1. monoclinic BiS2 (C2/m, #12), at 2 GPa: HSE06 hybrid DFT largest S–ligand distance in the first coordination shell 2.800 Å, volumetric strain -7.555 %
2. orthorhombic LaY2O4 (Cmcm, #63), -0.75% biaxial strain in the (001) plane: HSE06 hybrid DFT volume 14.6 A^3/atom
3. tetragonal Ag2MgGeS4 (I-42m, #121), on the lattice of K2MgGeS4: HSE06 hybrid DFT calculated minimum direct energy gap 1.883 eV
4. tetragonal Sr5Bi2OTe (P4/mmm, #123): GLLB-SC orientationally averaged effective hole mass (harmonic average) 0.255 m_e
5. monoclinic Pt2Pd5 (C2/m, #12): r2SCAN meta-GGA volume 15.0 A^3/atom
6. monoclinic Ta4ReS10 (Cm, #8): r²SCAN+rVV10 mean S-site bond distance (CN = 3) 2.448 Å
7. orthorhombic Cu2ZnGeS4 (Pmn21, #31), at 12 GPa: r2SCAN meta-GGA median photon energy hν for optical transitions 5.883 eV
8. PtNi2Al3 (P4/mmm): DFT (PBEsol) volume 12.6 A^3/atom
9. hexagonal SbCl5 (P63/mmc, #194), at 0.5 GPa: PET-OMAD-S+D3(BJ) (machine-learned potential) volume 27.8 A^3/atom [expt.: SbCl5 (P63/mmc) at ambient pressure: volume = 31.50 Å³/atom (diffraction)]
10. tetragonal Sc2Pd2Pb (P4/mbm, #127), -1.5% biaxial strain in the (110) plane: DFT (PBEsol) volume 18.7 A^3/atom
11. trigonal ThCu2Sb2 (P-3m1, #164): r2SCAN meta-GGA a-axis length 4.420 Å, unit-cell parameter c 6.971 Å, crystal density 8.485 g/cc, nearest-neighbor distance averaged over all atoms 2.697 Å, minimum first-shell distance around Th 3.208 Å, largest Th–ligand distance in the first coordination shell 3.394 Å
12. monoclinic BaSiP2O8 (C2/m, #12), -1.6% biaxial strain in the (001) plane: r2SCAN meta-GGA E_strain 6.314 meV/atom, average in-plane stress (σxx + σyy)/2 (tensile > 0) -4.703 GPa
13. AgAu3In (C2/c): HSE06 hybrid DFT N(E) within ~0.2 eV of EF 0.251 states/eV per atom
14. monoclinic PtAuIn3 (P2/m, #10): PET-OMat-S (machine-learned potential) heat of formation -0.30 eV per atom
15. orthorhombic TiMoGe2Si2 (F222, #22): r2SCAN meta-GGA heat of formation -0.30 eV per atom
16. cubic CoPt7 (Fm-3m, #225), +2% biaxial strain in the (001) plane: MEAM (force field) E_strain 7.607 meV/atom, average in-plane stress (σxx + σyy)/2 (tensile > 0) 3.910 GPa
17. Heusler MnCo2Si (Fm-3m, #225), +2.4% biaxial strain in the (001) plane, other dimensions held: PBEsol+SOC total magnetic moment per atom 1.25 Bohr magnetons per atom [expt.: unstrained MnCo2Si (L2_1 Heusler, Fm-3m): saturation moment per atom = 1.23 μB]
18. monoclinic SrGaTaO5 (C2/c, #15): DFT (PBEsol) orientationally averaged effective hole mass (harmonic average) 2.492 m_e, Voigt–Reuss–Hill shear modulus 49.27 GPa, Young's modulus (Voigt–Reuss–Hill average) 129.0 GPa, Poisson's ratio (Voigt–Reuss–Hill average) 0.309, aggregate compressional wave velocity VP 5.289 km s⁻¹
19. rhombohedral Sr8InN4 (R-3m, #166): SCAN (remark: doubtful: it includes the strain energy of another functional's geometry) heat of formation -0.64 eV per atom
20. monoclinic PtNb2Se6 (C2/m, #12), +0.8% biaxial strain in the (010) plane: rev-vdW-DF2 N(E) within ~0.2 eV of EF 0.212 states/eV per atom, E_strain 0.748 meV/atom, average in-plane stress (σxx + σyy)/2 (tensile > 0) 0.794 GPa
21. hexagonal La2YScO6 (P-6m2, #187): HSE06 hybrid DFT calculated minimum direct energy gap 3.030 eV, orientationally averaged effective hole mass (harmonic average) 1.565 m_e
22. SrCaO2 (R-3m), -2% biaxial strain in the (0001) plane: PET-OMat-S+D3(BJ) (machine-learned potential) E_strain 7.866 meV/atom, average in-plane stress (σxx + σyy)/2 (tensile > 0) -4.199 GPa
23. SnGe3Te4 (R-3m): WC (remark: doubtful: it includes the strain energy of another functional's geometry) heat of formation -0.15 eV per atom
24. hexagonal ScCo2C (P6222, #180), at 10 GPa: DFT-LDA N(E) within ~0.4 eV of EF 0.842 states/eV per atom